First-principles data

## Zr2Sr3O7 [I4/mmm]
GGA-PBEsol results
mean electron mass: 0.51 m_e

## zinc-blende ZnS, +0.75% shear strain between [001] and [110]
GGA-PBEsol results
energy relative to the unstrained cell: 0.170 meV/atom
shear stress: 0.367 GPa

## Ti3SeS5, 2D sheet, on the lattice of Hf3SeS5
GGA-PBEsol results
mean distance to the nearest neighbour: 2.462 Å
height between the outermost atoms: 2.801 Å
mean distance from the Ti site to its 6 nearest neighbours: 2.477 Å

## ordered In0.625Al0.25Ga0.125Te [C2]
PET-OMat-S (machine-learned potential) results
volume: 32.6 Å³/atom

## Ge2Sb2Te5 [Cm], +2.4% uniaxial strain along [001]
GGA-PBEsol results
volume: 30.4 Å³/atom

## Ge6SeTe5 [Cm], -2% biaxial strain in the (001) plane
r²SCAN results
mean electron mass: 0.22 m_e

## ordered W0.5Mo0.5S1.5Se0.5 [P3m1], at 3 GPa
PBE+D3(BJ) results
lowest optical phonon at the zone centre (negative if imaginary): 39.78 cm⁻¹

## Al2InScAs4 [P3m1]
GGA-PBEsol results
hole mass (harmonic mean over directions): 0.305 m_e

## GaTa2Sc2As [F222]
GGA-PBE results
calculated band gap: 0.00 eV

## YbNaS2 [R-3m]
HSE results
remark: 4f levels left out
calculated band gap: 3.29 eV
measured: optical gap 2.7 eV (roughly, at an unstated temperature, by optical absorption)

## Nb2CGa MAX phase [P63/mmc]
MACE-MPA-0 (machine-learned potential) results
remark: without LO-TO splitting
top optical phonon: 509 cm-1

## AlIn2AsSb2 [P3m1], at 2 GPa
RPBE results
volume: 31.8 Å³/atom

## Ta2NbN3 [R32]
SevenNet-l3i5 (machine-learned potential) results
remark: without LO-TO splitting
top optical phonon: 568 cm-1

## Se [P3221]
r²SCAN+D3(BJ) results
remark: doubtful
lattice constant a: 7.803 Å

## AlB2P3 [Cmcm]
rev-vdW-DF2 results
volume: 17.9 Å³/atom

## AlCoTi2 [P4/mmm]
DFT-LDA results
density of states within about 0.2 eV of the Fermi level: 1.275 states/eV per atom
mean Fermi velocity: 1.727 10⁵ m/s
largest spin moment on one atom: 0.002 μB

## MoN [P63/mmc], -0.8% biaxial strain in the (10-10) plane
GGA-PBE results
calculated band gap: 0.00 eV
measured: unstrained MoN (hexagonal, ordered, P63mc): band gap 0 eV (a metal, no gap)

## HfKPBr2 [P-6m2]
PW91 results
calculated smallest direct gap: 0.974 eV

## Sn2SbAsTe5 [P3m1]
optB88-vdW results
volume: 32.8 Å³/atom

## NbZrF6 [Fm-3m]
GGA-PBEsol results
remark: doubtful
density of states within about 0.4 eV of the Fermi level: 0.793 states/eV per atom

## FeNi [R-3m]
GGA-PBEsol results
net moment: 1.49 μB/atom
measured: FeNi (alloy, Fm-3m): saturation moment per atom 1.64 μB (magnetic induction)

## BiAgBa [P63/mmc], at 1.5 GPa
HSE results
calculated band gap: 0.00 eV

## SnSi6Ge7 [R3], +0.8% biaxial strain in the (0001) plane
GFN1-xTB (tight binding) results
mean electron mass: 0.33 m_e

## WSe2, 2D sheet, +2% biaxial strain in its plane
Stillinger-Weber (force field) results
energy relative to the unstrained cell: 11.64 meV/atom
mean in-plane stress, positive in tension: 2.873 N/m